Simulation summary

| formula | symmetry | case | method | remark | result | experiment |
|---|---|---|---|---|---|---|
| Sc2Hf5ZrN8 | I4/mmm | at 2 GPa | DFT (PBEsol) | - | electronic DOS in a window of about ±0.4 eV centered on the Fermi energy 0.280 states/eV per atom | - |
| B₅AlSb₃As₃ | P3m1 | - | mTASK | - | electronic DOS in a window of about ±0.4 eV centered on the Fermi energy 0.173 states/eV per atom | - |
| Sc₁₀CoRu intermetallic | P1̄ | - | DFT (PBEsol) | doubtful: the average over energy may be far from the value at the Fermi level itself, and can even change the other way | electronic DOS in a window of about ±0.4 eV centered on the Fermi energy 1.230 states/eV per atom | - |
| BaSrGa₆AlIn | Imm2 | ε_biax = +2% in the (010) plane | DFT (r2SCAN) | doubtful | electronic DOS in a window of about ±0.4 eV centered on the Fermi energy 0.280 states/eV per atom; strain energy Es 5.030 meV atom⁻¹ | - |
| Co₄Ga intermetallic | I4/m | magnetic moments reversed on every other (001) plane | DFT (r2SCAN) | doubtful: it relaxed to a cell whose proportions differ from the given one's by over 8% | electronic DOS in a window of about ±0.4 eV centered on the Fermi energy 0.974 states/eV per atom; maximum site-projected spin moment 1.611 Bohr magnetons; total energy with respect to the ferromagnetically initialised solution 217.2 meV per Co atom | - |
| Mn₁₆SnGe (manganese tin germanide) | C2/m | under uniaxial strain of +2.4% in the [010] direction | hybrid DFT (HSE06) | doubtful: the average over energy may be far from the value at the Fermi level itself, and can even change the other way | electronic DOS in a window of about ±0.4 eV centered on the Fermi energy 0.496 states/eV per atom | - |
| Cu₃AsSe₄ | Pmn2₁ | constrained to the Cu₃AsS₄ lattice | vdW-DF3-opt2 | - | electronic DOS in a window of about ±0.4 eV centered on the Fermi energy 0.357 states/eV per atom | - |
| UB₁₂ (uranium boride) | Fm3̄m | - | DFT (PBEsol) | - | electronic DOS in a window of about ±0.4 eV centered on the Fermi energy 0.334 states/eV per atom | - |
| Sn₅S₆Te₄ | P3m1 | - | r²SCAN+D3(BJ) | - | electronic DOS in a window of about ±0.4 eV centered on the Fermi energy 0.244 states/eV per atom | - |
| YLu₂Sc₃Pd₆ intermetallic | Immm | under uniaxial strain of +1% in the [001] direction | hybrid DFT (HSE06) | - | electronic DOS in a window of about ±0.4 eV centered on the Fermi energy 0.502 states/eV per atom; strain energy Es 0.614 meV atom⁻¹; uniaxial stress (tension positive) 0.964 GPa | - |
| Ni2Cu7Sn3 | P3m1 | at 20 GPa | DFT (PBEsol) | - | electronic DOS in a window of about ±0.4 eV centered on the Fermi energy 0.285 states/eV per atom | - |
| Ti₃C₂As | P6₃/mmc | - | rev-vdW-DF2 | - | electronic DOS in a window of about ±0.4 eV centered on the Fermi energy 0.443 states/eV per atom | - |
| TiNb2MoS8 | Imm2 | on the lattice of ZrNb2MoS8 | r²SCAN+D3(BJ) | - | electronic DOS in a window of about ±0.4 eV centered on the Fermi energy 0.637 states/eV per atom | - |
| U₂Cu₄As₅ (uranium copper arsenide) | I4/mmm | - | r²SCAN+SOC | - | electronic DOS in a window of about ±0.4 eV centered on the Fermi energy 0.542 states/eV per atom; maximum site-projected spin moment 1.958 Bohr magnetons; highest atom-resolved orbital moment mL in absolute value 1.434 Bohr magnetons | - |
| FeCoPd₄Ni₅ intermetallic | Cm | ε_biax = -1.5% in the (001) plane | DFT (r2SCAN) | - | electronic DOS in a window of about ±0.4 eV centered on the Fermi energy 0.831 states/eV per atom; spin polarization P close to the Fermi level -66.18 %; maximum site-projected spin moment 3.253 Bohr magnetons; strain energy Es 4.853 meV atom⁻¹; mean in-plane stress σ∥ (positive = tensile) -4.253 GPa | - |
| Sn₃Ge₇Si₂ | Cm | - | SCAN | - | electronic DOS in a window of about ±0.4 eV centered on the Fermi energy 0.100 states/eV per atom | - |
| 4Hb-TaSe2 | P63/mmc | -0.8% uniaxial strain along [11-20] | rev-vdW-DF2 | - | electronic DOS in a window of about ±0.4 eV centered on the Fermi energy 0.550 states/eV per atom; strain energy Es 0.517 meV atom⁻¹; uniaxial stress (tension positive) -1.062 GPa | - |
| NbW₃Se₅Te₃ | P3m1 | - | DFT (LDA) | - | electronic DOS in a window of about ±0.4 eV centered on the Fermi energy 0.267 states/eV per atom | - |
| Co₃AuSn₂ intermetallic | P3̄m1 | nonmagnetic calculation | mTASK | - | electronic DOS in a window of about ±0.4 eV centered on the Fermi energy 0.843 states/eV per atom | - |
| Pt₃NiTe₈ (platinum nickel telluride) | R3̄m | - | rev-vdW-DF2 | - | electronic DOS in a window of about ±0.4 eV centered on the Fermi energy 0.453 states/eV per atom | - |
| NaLiBa₂Nb₄O₁₂ | I4/mmm | pressurized to 6 GPa | DFT (PBEsol) | - | electronic DOS in a window of about ±0.4 eV centered on the Fermi energy 0.170 states/eV per atom | - |
| TiVO₄ (titanium vanadium oxide) | Cmmm | - | DFT (r2SCAN) | - | electronic DOS in a window of about ±0.4 eV centered on the Fermi energy 0.381 states/eV per atom; spin polarization P close to the Fermi level 99.49 %; maximum site-projected spin moment 1.015 Bohr magnetons | - |
| Co₆NiTa₂V₂ intermetallic | P3m1 | under biaxial strain of -4.5% in the (0001) plane, other dimensions fixed | r²SCAN+rVV10 | - | electronic DOS in a window of about ±0.4 eV centered on the Fermi energy 0.704 states/eV per atom; strain energy Es 105.3 meV atom⁻¹; mean in-plane stress σ∥ (positive = tensile) -34.27 GPa | - |
| FeAu2In | Pmmm | -1.5% uniaxial strain along [100] | HSE03 | doubtful | electronic DOS in a window of about ±0.4 eV centered on the Fermi energy 0.307 states/eV per atom; maximum site-projected spin moment 3.333 Bohr magnetons; strain energy Es 0.608 meV atom⁻¹; uniaxial stress (tension positive) -0.845 GPa | - |
| MnAu8Cu2 | C2/m | +1.5% biaxial strain in the (100) plane, other dimensions held | DFT (r2SCAN) | - | electronic DOS in a window of about ±0.4 eV centered on the Fermi energy 0.296 states/eV per atom; spin polarization P close to the Fermi level -3.51 %; maximum site-projected spin moment 4.412 Bohr magnetons; strain energy Es 6.884 meV atom⁻¹; mean in-plane stress σ∥ (positive = tensile) 4.290 GPa | - |
| Mn₂Ga₅ intermetallic | P4/mbm | under biaxial strain of -4.5% in the (001) plane, other dimensions fixed | DFT (PBEsol) | - | electronic DOS in a window of about ±0.4 eV centered on the Fermi energy 0.484 states/eV per atom; spin polarization P close to the Fermi level -25.19 %; maximum site-projected spin moment 1.861 Bohr magnetons; strain energy Es 64.00 meV atom⁻¹; mean in-plane stress σ∥ (positive = tensile) -17.80 GPa | unstrained Mn2Ga5 (P4/mbm): ordered moment = 1.777 μB (for Mn, neutron diffraction) |
| Mo₂Re₂S₅TeSe₂ | Pm | under uniaxial strain of +1% in the [100] direction | r²SCAN+D3(BJ) | - | electronic DOS in a window of about ±0.4 eV centered on the Fermi energy 0.414 states/eV per atom; strain energy Es 0.825 meV atom⁻¹; uniaxial stress (tension positive) 1.253 GPa | - |
| CoRh₃Cu₄Al₈ intermetallic | Imm2 | ε_biax = +1.5% in the (001) plane | AM05 | - | electronic DOS in a window of about ±0.4 eV centered on the Fermi energy 0.142 states/eV per atom | - |
| RuCo₂CuRh₂Al₆ | Pmm2 | - | DFT (PBEsol) | - | electronic DOS in a window of about ±0.4 eV centered on the Fermi energy 0.392 states/eV per atom | - |
| Ag₂GeS₃ | Cm | - | SOGGA | - | electronic DOS in a window of about ±0.4 eV centered on the Fermi energy 0.395 states/eV per atom | - |
| Pd₃Te₈ (palladium telluride) | R3̄ | pressurized to 2 GPa | DFT (LDA) | - | electronic DOS in a window of about ±0.4 eV centered on the Fermi energy 0.517 states/eV per atom | - |
| NpNi₂Pb₂ intermetallic | I4/mmm | - | DFT (r2SCAN) | - | electronic DOS in a window of about ±0.4 eV centered on the Fermi energy 1.052 states/eV per atom; spin polarization P close to the Fermi level 23.05 %; maximum site-projected spin moment 4.133 Bohr magnetons | - |